Simulation summary

Q: What does PBEsol give for ScPb2TaO6 in Amm2, #38 (under uniaxial strain of +0.5% in the [001] direction) (remark: without LO-TO splitting)?
A: The highest-frequency Γ mode without LO–TO splitting is 743 1/cm.
In experiments on unstrained ScPb2TaO6 (Fm-3m), the highest zone-centre phonon is 830 cm⁻¹ (Raman scattering).

Task: estimate the SevenNet-0+D3(BJ) (machine-learned potential) result for Sr2PbZrO6 in Fm-3m, #225.
Answer: cell volume per atom 15 A^3/atom

Q: What does GW (G0W0 from PBE) give for vacancy-ordered double perovskite Rb2SnCl6 in Fm-3m?
A: The calculated energy gap is 5.1 eV.
In experiments on it, the optical gap is 4.42 eV (powder, diffuse reflectance).

Q: What does PET-OMAD-S (machine-learned potential) give for ordered Ta0.5Nb1.5SiC3 in P3m1, #156?
A: The GH is 69.13 GPa, the aggregate Young's modulus Y (VRH) is 186.1 GPa, the elastic constant C11 is 315.7 GPa, the elastic constant C12 is 134.9 GPa, the elastic constant C13 is 136.6 GPa and the elastic constant C33 is 375.9 GPa.

Q: What does SevenNet-0 (machine-learned potential) give for Ni4ZnO5 in Immm, #71?
A: The cell volume per atom is 10 A^3/atom.

Q: What does PET-OMAD-S (machine-learned potential) give for SnGe2Si2 in R3m (-2.4% biaxial strain in the (0001) plane)?
A: The ΔE vs. the undeformed cell is 9.568 meV per atom and the avg. in-plane stress (+ = tension) is -2.497 GPa.

Q: What does rev-vdW-DF2 give for ordered W0.5Mo0.5O3 in P2_1/m, #11 (biaxial ε∥ = -0.75%, (001) plane)?
A: The cell volume per atom is 13 A^3/atom.

Q: What does PBE give for wolframite InNbO4?
A: The cell volume per atom is 12 A^3/atom.
When it is measured, the volume is 11.96 Å³/atom (diffraction).